First-principles data

When Cd4SSe2Te (P3m1) ((0001) biaxial strain, ε = +2%) is calculated with GGA-PBEsol (remark: doubtful: the gap is so narrow that the bands may be crossed or inverted), the calculated Eg^dir is 0.101 eV.

When hexagonal CdTe is calculated with GGA-PBEsol, the calculated Eg^dir is 0.688 eV. Measurements on CdTe (P63mc) find a band gap of 1.47 eV (film, UV-Vis absorption).

When half-Heusler MgLiP (F-43m) (uniaxially strained by +1% along [110], zero transverse strain) is calculated with GW (G0W0 from PBE), the calculated Eg^dir is 3.386 eV.

We ran PBE0 on 2H-SnS2 (P-3m1) and found that its calculated Eg^dir is 3.196 eV. In experiments on it, the smallest direct gap is 2.88 eV (CdI2 type, single crystal, forbidden direct transitions, optical absorption).

We ran optB88-vdW on bixbyite In2O3 and found that its calculated Eg^dir is 0.893 eV. In the lab, it shows a band gap of 2.6 eV.

When TiO2 (P42/nmc) is calculated with GW (G0W0 from PBE), the calculated Eg^dir is 3.956 eV. When TiO2 (anatase, I41/amd) is measured, the smallest direct gap is 3.5 eV.

We ran HSE06@PBE on MoWS3Se (P3m1) ((0001) biaxial strain, ε = -0.75%) and found that its calculated Eg^dir is 1.947 eV.

We ran HSE06@PBE on Ga4SeS3 (P3m1) (+1.5% biaxial strain in the (0001) plane, other dimensions held) and found that its calculated Eg^dir is 1.901 eV.